Simulation summary

LuNiSi3 in Cmmm
functional: AM05
volume: 15.3 Å³/atom

θ-copper dialuminide in I4/mcm
functional: RPBE
volume: 15.3 Å³/atom
experimental value: volume 14.96 Å³/atom (diffraction)

BaCrO4 in Pnma
functional: DFT-PBE
volume: 16.0 Å³/atom
experimental value: volume 15.38 Å³/atom (diffraction)

Yb2CdS4 in Fd-3m
functional: HSEsol
volume: 23.8 Å³/atom
experimental value: volume 24.24 Å³/atom (diffraction)